Computed values

crystal, symmetry, case, theory, result, experiment
PbRb₂Ge₂Te₄, No. 12, -, r2SCAN meta-GGA, computed smallest direct gap 1.102 eV, -
B2 MgO, -, -, GGA-PBEsol, computed smallest direct gap 3.507 eV, "MgO (rock salt, Fm-3m): band gap 7.7 eV"
AgMg₂F₅, No. 63, -1% (001) biaxial strain, HSE06 hybrid DFT, "computed smallest direct gap 4.333 eV; energy relative to the unstrained cell 1.034 meV/atom; mean in-plane stress, positive in tension -1.323 GPa", -
Sn3SSe5, Cm, -, HSE06+D3(BJ), computed smallest direct gap 1.377 eV, "Sn3SSe5 (alloy, P-3m1): optical gap 1.41 eV (300 K, piezoreflectance)"
ordered Ga₀.₈₇₅Al₀.₁₂₅Te₀.₂₅Se₀.₇₅, No. 156, uniaxial strain ε = -1% along [11̄00], HSE06+D3(BJ), computed smallest direct gap 1.699 eV, -
WGeO₄, No. 113, -, HSE06 hybrid DFT, computed smallest direct gap 1.248 eV, -
cinnabar (HgS), P3221, at 0.5 GPa, DD-r²SCANH, computed smallest direct gap 2.583 eV, "HgS (red HgS, P3121) at ambient pressure: band gap 2.1 eV"
brannerite-type V₂ZnO₆, -, -, HSE06 hybrid DFT, computed smallest direct gap 3.683 eV, "smallest direct gap 2.6 eV (powder, diffuse reflectance)"
C₅H₁₂N₂S, No. 14, P = 2 GPa, MS0, computed smallest direct gap 4.471 eV, -
MoY₆O₁₂, No. 148, -, GW (G0W0@HSE06), computed smallest direct gap 4.651 eV, -
BaSn3S4, Cmmm, -, r2SCAN meta-GGA, computed smallest direct gap 0.175 eV, -
SnPb₄Se₃Te₂, No. 107, +2% (001) biaxial strain, HSE06 hybrid DFT, "computed smallest direct gap 0.759 eV; energy relative to the unstrained cell 8.729 meV/atom; mean in-plane stress, positive in tension 2.157 GPa", -
AlCsSe₂, No. 15, same cell size and shape as CsGaSe₂, rSCAN, computed smallest direct gap 3.313 eV, -
CF₄, No. 43, -, r²SCAN+D3(BJ), computed smallest direct gap 10.41 eV, -
C4H3As3, Pc, -, r²SCAN+D3(BJ), computed smallest direct gap 2.124 eV, -
VSc₂AsO₈, No. 82, uniaxial strain ε = +2% along [001], HSE06 hybrid DFT, "computed smallest direct gap 4.390 eV; energy relative to the unstrained cell 1.990 meV/atom; uniaxial stress, positive in tension 3.265 GPa", -